DFT results

crystal	symmetry	case	functional	remark	result	observed
rutile tin dioxide	P4$_2$/mnm	+2% biaxial strain in the (110) plane, other dimensions held	r²SCAN	-	frequency of the lowest Γ-point optical mode (negative values denote imaginary frequencies) 142.8 cm-1	-
pre-perovskite PTO	-	+3.6% biaxial strain in the (001) plane, other dimensions held	GGA-PBEsol	-	calculated E$_g$ (direct) 2.292 eV	-
Ta3TiC4	Cmmm	-	LAK	-	calculated band-gap energy 0.00 eV	-
In$_6$PAs$_5$	P3m1	-2.4% biaxial strain in the (0001) plane	GGA-PBEsol	without LO-TO splitting	ω$_{max}$(Γ) 316 cm-1	-
Sn$_2$AsI	Pmc2$_1$	-0.8% uniaxial strain along [001]	rev-vdW-DF2	-	a 4.228 Å; unit cell dimension b 4.960 Å; cell parameter along the c axis 12.03 Å; mass density 5.783 g cm⁻³; avg. NN distance r$_{NN}$ 2.822 Å; shortest center-to-vertex distance in the As coordination polyhedron 2.648 Å	-
ordered HgTe$_{0.5}$S$_{0.5}$	P4/mmm	on the lattice of In2TeS	GGA-PBE	-	avg. NN distance r$_{NN}$ 3.113 Å; average nearest-neighbor distance at the 13-coordinate Hg site 3.335 Å	-
NbBiNa$_2$O$_6$	R3	-	GGA-PBEsol	without LO-TO splitting	ω$_{max}$(Γ) 783 cm-1	-
BST50	Fm$\bar{3}$m	-2.4% biaxial strain in the (001) plane	MACE-MPA-0 (machine-learned potential)	-	atomic volume 12.3 Å³ per atom	-
Zn$_4$GeSiO$_8$	I$\bar{4}$	+3% uniaxial strain along [100]	GGA-PBEsol	-	m$_e$* 0.29 m_e	-
Bi$_2$TiZn	P3m1	+1.2% biaxial strain in the (0001) plane	PET-OMAD-S (machine-learned potential)	-	atomic volume 27.5 Å³ per atom	-
RuNbO$_4$	Cmmm	-	GGA-PBEsol	-	atomic volume 11.1 Å³ per atom	-
NbHfN$_2$	P$\bar{6}$m2	on the lattice of TiNbN2	GGA-PBEsol	-	avg. NN distance r$_{NN}$ 2.163 Å; average nearest-neighbor distance at the 6-coordinate Hf site 2.195 Å	-
ordered ZnSe$_{0.5}$Te$_{0.5}$	P3m1	at 8 GPa	Stillinger-Weber (force field)	-	atomic volume 23.6 Å³ per atom	-
fluorite calcium fluoride	-	-	DFT-LDA	-	static dielectric constant 7.3	static permittivity 6.8 (fluorite)
Co3NiSi8	R-3m	-1% uniaxial strain along [11-20]	GGA-PBE	-	cell parameter along the c axis 37.34 Å; mass density 4.953 g cm⁻³; avg. NN distance r$_{NN}$ 2.301 Å; shortest center-to-vertex distance in the Ni coordination polyhedron 2.331 Å; longest Ni bond length in the first coordination shell 2.384 Å; average Poisson strain 0.329 %	-
lithium calcium germanate	I$\bar{4}$2m	-1.5% biaxial strain in the (001) plane, other dimensions held	GGA-PBEsol	without LO-TO splitting	ω$_{max}$(Γ) 718 cm-1	-
ZrPb3S8	-	sheet	HSE	-	calculated band-gap energy 0.66 eV	-
Ag$_3$Au$_3$Sb$_2$	P$\bar{6}$m2	-	GGA-PBEsol	-	ΔE$_f$ 0.01 eV/atom	-
InB$_2$N$_3$	-	sheet, +1.5% uniaxial strain in its plane, at right angles to a shortest lattice vector	LAK	-	ionization potential 5.33 eV	-
AuInO	P$\bar{4}$2m	at 2 GPa	GGA-PBEsol	-	DOS within ~0.4 eV of E$_F$ 0.213 states/eV per atom	-
rutile zinc fluoride	P4$_2$/mnm	-	GGA-PBE	-	atomic volume 12.1 Å³ per atom	volume 11.56 Å³/atom (diffraction)
WIrO4	Cmmm	-1.6% uniaxial strain along [010]	optB88-vdW	-	DOS within ~0.2 eV of E$_F$ 0.307 states/eV per atom; strain energy 3.663 meV per atom; σ$_{uniaxial}$ (tensile > 0) -6.113 GPa	-
LiNO3	R-3c	-0.5% uniaxial strain along [11-20]	PET-MAD-S 1.6 (machine-learned potential)	-	atomic volume 9.5 Å³ per atom	-
TaSe2	P63/mmc	-	r²SCAN+rVV10	-	DOS within ~0.2 eV of E$_F$ 0.767 states/eV per atom	-
Cd$_3$SeTe$_2$	C2	-1.5% biaxial strain in the (001) plane	PET-OMAD-S (machine-learned potential)	-	atomic volume 28.1 Å³ per atom	-
Co$_6$Ir	Cmcm	-	GGA-PBEsol	-	ΔE$_f$ 0.29 eV/atom	-
rock-salt CdS	Fm-3m	-	MACE-MPA-0 (machine-learned potential)	without LO-TO splitting	ω$_{max}$(Γ) 123 cm-1	CdS (F-43m): highest zone-centre phonon 246 cm⁻¹ (film, 4.1 nm, 100 K, in situ resonant Raman)
Al$_3$GaAs$_3$Sb	Cm	+4.5% shear strain between [001] and [010]	PET-OMAD-S (machine-learned potential)	-	strain energy 5.583 meV per atom; σ$_{shear}$ 1.650 GPa	-
silver bifluoride	R$\bar{3}$m	-	GGA-PBEsol	-	a 3.711 Å; cell parameter along the c axis 14.01 Å; mass density 4.379 g cm⁻³; avg. NN distance r$_{NN}$ 1.471 Å; shortest center-to-vertex distance in the F coordination polyhedron 1.145 Å; longest F bond length in the first coordination shell 1.145 Å	-
SnHf$_3$	Fm$\bar{3}$m	-	PW91	-	atomic volume 21.7 Å³ per atom	-
SnGe9	Imm2	-	GGA-PBEsol	-	ΔE$_f$ 0.02 eV/atom	-
baddeleyite-type TiO2	P21/c	-1.6% biaxial strain in the (001) plane	GGA-PBEsol	-	directional harmonic mean hole mass ⟨1/m$_h$*⟩⁻¹ 0.882 m_e; strain energy 7.078 meV per atom; average in-plane stress (tensile positive) -7.219 GPa	unstrained TiO2 (anatase, I41/amd): hole mass 0.8 m_e